First-principles data

[r2SCAN] K2H7P3O9 [P-1, #2]: shear modulus = 8.6 GPa, Young's modulus = 22.4 GPa, Poisson ratio = 0.30, density = 2.04 g/cm³, hydrostatic bulk modulus = 17.1 GPa, universal anisotropy index = 1.5; vs measured: density 2 g/cm³ (triclinic, single crystal)
[r2SCAN+U] MnAlO3 [P-1, #2]: shear modulus = 113 GPa, Young's modulus = 288 GPa, Poisson ratio = 0.27, density = 4.58 g/cm³, hydrostatic bulk modulus = 206 GPa, universal anisotropy index = 0.38
[r2SCAN] TlCaP3O9 [P-6c2, #188]: shear modulus = 19.5 GPa, Young's modulus = 51.8 GPa, Poisson ratio = 0.33, density = 3.69 g/cm³, hydrostatic bulk modulus = 50.6 GPa, universal anisotropy index = 0.03
[r2SCAN+U+rVV10] C5H11MnNO6 [Cc]: shear modulus = 9.1 GPa, Young's modulus = 24.4 GPa, Poisson ratio = 0.34, density = 1.77 g/cm³, hydrostatic bulk modulus = 24.1 GPa, universal anisotropy index = 2.3
[r2SCAN+U] cubic SrVO3 [Pm-3m, #221]: shear modulus = 102 GPa, Young's modulus = 260 GPa, Poisson ratio = 0.28, density = 5.45 g/cm³, hydrostatic bulk modulus = 193 GPa, universal anisotropy index = 0.13; vs measured: shear modulus 90 GPa, Young's modulus 224 GPa
[r2SCAN] CaCu4Ge2 [R-3m]: shear modulus = 38.4 GPa, Young's modulus = 101 GPa, Poisson ratio = 0.31, density = 6.52 g/cm³, hydrostatic bulk modulus = 85.7 GPa, universal anisotropy index = 2.5
[r2SCAN+rVV10] Ba4SeSI2 [P2/m]: shear modulus = 17.5 GPa, Young's modulus = 44.9 GPa, Poisson ratio = 0.28, density = 5.05 g/cm³, hydrostatic bulk modulus = 34.3 GPa, universal anisotropy index = 3.0
[r2SCAN] ZnRuTeO6 [P42nm]: shear modulus = 98.1 GPa, Young's modulus = 254 GPa, Poisson ratio = 0.29, density = 6.59 g/cm³, hydrostatic bulk modulus = 203 GPa, universal anisotropy index = 1.3
[r2SCAN] Sr3Mg2In [P-3m1, #164]: shear modulus = 14.5 GPa, Young's modulus = 36.1 GPa, Poisson ratio = 0.25, density = 3.35 g/cm³, hydrostatic bulk modulus = 24.0 GPa, universal anisotropy index = 2.9
[r2SCAN] GdBiO4 [C2/c, #15]: shear modulus = 58.2 GPa, Young's modulus = 153 GPa, Poisson ratio = 0.31, density = 8.77 g/cm³, hydrostatic bulk modulus = 135 GPa, universal anisotropy index = 0.62
[r2SCAN] orthorhombic Sr2Ge [Pnma]: shear modulus = 18.2 GPa, Young's modulus = 45.4 GPa, Poisson ratio = 0.25, density = 4.07 g/cm³, hydrostatic bulk modulus = 29.7 GPa, universal anisotropy index = 0.25
[r2SCAN] Y6SiSe3S2 [C2/m]: shear modulus = 51.2 GPa, Young's modulus = 127 GPa, Poisson ratio = 0.24, density = 5.12 g/cm³, hydrostatic bulk modulus = 82.6 GPa, universal anisotropy index = 0.97
[r2SCAN] Ti6MoZn5 [Cmmm, #65]: shear modulus = 51.8 GPa, Young's modulus = 138 GPa, Poisson ratio = 0.33, density = 6.40 g/cm³, hydrostatic bulk modulus = 132 GPa, universal anisotropy index = 3.8
[r2SCAN+rVV10] ZnC2O4N4H6 [Pc, #7]: shear modulus = 16.3 GPa, Young's modulus = 41.4 GPa, Poisson ratio = 0.27, density = 2.58 g/cm³, hydrostatic bulk modulus = 25.1 GPa, universal anisotropy index = 1.2
[r2SCAN] Y2Ga8Al [P4/mmm, #123]: shear modulus = 28.8 GPa, Young's modulus = 76.0 GPa, Poisson ratio = 0.32, density = 5.98 g/cm³, hydrostatic bulk modulus = 69.8 GPa, universal anisotropy index = 0.42
[r2SCAN] SrIrPtGa2 [P4/nmm, #129]: shear modulus = 37.9 GPa, Young's modulus = 102 GPa, Poisson ratio = 0.35, density = 10.5 g/cm³, hydrostatic bulk modulus = 113 GPa, universal anisotropy index = 0.12